{"formula": "ordered W0.5Mo0.5O3", "sg": "Pmm2", "case": "biaxially strained by +1.2% in the (001) plane", "xc": "AM05", "remark": "doubtful: the gap is so narrow that the bands may be crossed or inverted", "calculated band gap [eV]": 0.0}
{"formula": "Cs3Bi7Se12", "sg": "Cm", "case": "+2% uniaxial strain along [100], other dimensions held", "xc": "GGA-PBEsol", "hole mass (harmonic mean over directions) [m_e]": 0.327, "energy relative to the unstrained cell [meV/atom]": 1.705, "uniaxial stress, positive in tension [GPa]": 0.835}
{"formula": "AgInPb2", "sg": "P-6m2", "xc": "MACE-MPA-0 (machine-learned potential)", "shear modulus (Hill average) [GPa]": 5.78, "Young's modulus (Hill average) [GPa]": 16.45, "elastic constant C11 [GPa]": 39.65, "elastic constant C12 [GPa]": 35.59, "elastic constant C13 [GPa]": 29.38, "elastic constant C33 [GPa]": 50.52}
{"formula": "Cu2NCl", "sg": "C2", "xc": "revTPSS", "calculated band gap [eV]": 0.0}
{"formula": "Ce3ZrO8", "sg": "C2/m", "case": "at 10 GPa", "xc": "GGA-PBEsol", "lowest optical phonon at the zone centre (negative if imaginary) [cm⁻¹]": 98.99}
{"formula": "PtCu2Al", "sg": "R-3m", "case": "on the lattice of NiCu2Al", "xc": "GGA-PBEsol", "density of states within about 0.2 eV of the Fermi level [states/eV per atom]": 0.355, "mean Fermi velocity [10⁵ m/s]": 6.804, "Drude plasma energy (mean over directions) [eV]": 6.852, "Drude plasma energy (in the basal plane) [eV]": 7.727, "Drude plasma energy (along c) [eV]": 4.627, "resistivity times mean free path, ρλ (mean over directions) [10⁻¹⁶ Ω m²]": 8.482}
{"formula": "Sr2HfGeO6", "sg": "Fm-3m", "xc": "r²SCAN", "calculated smallest direct gap [eV]": 5.376}
{"formula": "CoNiAl2", "sg": "Pm", "case": "-1.6% biaxial strain in the (001) plane", "xc": "GGA-PBEsol", "density of states within about 0.2 eV of the Fermi level [states/eV per atom]": 0.646, "spin polarisation near the Fermi level [%]": -11.37, "largest spin moment on one atom [μB]": 0.474, "energy relative to the unstrained cell [meV/atom]": 6.942, "mean in-plane stress, positive in tension [GPa]": -5.825}
{"formula": "vacancy-ordered double perovskite cesium hafnium iodide", "xc": "GGA-PBE", "calculated band gap [eV]": 2.1}
{"formula": "CdZnV2O7", "sg": "C2", "case": "biaxially strained by +2.25% in the (001) plane", "xc": "PBE+U", "calculated band gap [eV]": 2.7}
{"formula": "MgZnO2", "sg": "R-3m", "case": "-1.5% biaxial strain in the (0001) plane", "xc": "GGA-PBEsol", "strain normal to the (0001) plane [%]": 0.941}
{"formula": "InGa2PBi2", "sg": "I-4m2", "xc": "GGA-PBEsol", "calculated band gap [eV]": 0.0}
{"formula": "CdZnS2", "sg": "P3m1", "xc": "LDA", "electron effective mass [electron masses]": 0.14}
{"formula": "ordered In0.25Ga0.25Al0.5N", "sg": "P-42m", "xc": "GGA-PBE", "lowest optical phonon at the zone centre (negative if imaginary) [cm⁻¹]": 152.1}
{"formula": "ordered ZrS1.5Se0.5", "sg": "P3m1", "xc": "LDA", "electron effective mass [electron masses]": 0.66}
{"formula": "PbSi5C3Ge3", "sg": "Pm", "xc": "GGA-PBEsol", "remark": "doubtful: the result may have an error that comes from the set-up or the analysis", "lattice constant a [Å]": 7.562, "lattice constant c [Å]": 8.746, "β of the conventional cell [°]": 109.0}
{"formula": "SnZrO3", "sg": "P4mm", "xc": "GGA-PBEsol", "lowest optical phonon at the zone centre (negative if imaginary) [cm⁻¹]": -116.6, "mean electronic relative permittivity": 6.490, "long-wavelength refractive index (mean over directions)": 2.548, "birefringence (extraordinary less ordinary index)": -0.064}
{"formula": "IrMoO5", "sg": "Amm2", "case": "biaxially strained by +0.8% in the (001) plane", "xc": "GGA-PBEsol", "longest distance from Ir to its first shell of neighbours [Å]": 2.046, "strain normal to the (001) plane [%]": -0.320}
{"formula": "ordered In0.5Al0.5P", "sg": "P-4m2", "case": "+2.4% axial strain along [001] at fixed cross-section", "xc": "GW (G₀W₀@PBE)", "calculated band gap [eV]": 2.2, "observed": "In0.5Al0.5P (zincblende random alloy, F-43m): smallest direct gap 2.6 eV (film, low-temperature optical absorption)"}
{"formula": "boron nitride", "case": "2D sheet, isotropic in-plane strain of +2.4%", "xc": "GGA-PBEsol", "remark": "without LO-TO splitting", "highest zone-center phonon [cm⁻¹]": 1236}
{"formula": "SrMg2In", "sg": "P4/mmm", "xc": "PET-MAD-S 1.6 (machine-learned potential)", "remark": "doubtful: it relaxed to a cell whose proportions differ from the given one's by over 8%", "formation energy [eV per atom]": -0.1}
{"formula": "ordered Hg0.5Mg0.5Se0.5Te0.5", "sg": "R3m", "case": "applied [11-20]–[0001] shear of +6.75%", "xc": "CHGNet 0.3.0+D3(BJ) (machine-learned potential)", "remark": "doubtful: it relaxed to a cell whose proportions differ from the given one's by over 8%", "energy relative to the unstrained cell [meV/atom]": -2.483, "shear stress [GPa]": -0.094}
{"formula": "BaHgTe2", "sg": "R-3m", "xc": "GW (G₀W₀@PBEsol)", "calculated band gap [eV]": 0.7}
{"formula": "Sm3InN", "sg": "Pm-3m", "case": "+1.5% uniaxial strain parallel to [001]", "xc": "PET-OMat-S (machine-learned potential)", "energy relative to the unstrained cell [meV/atom]": 2.359, "uniaxial stress, positive in tension [GPa]": 2.020}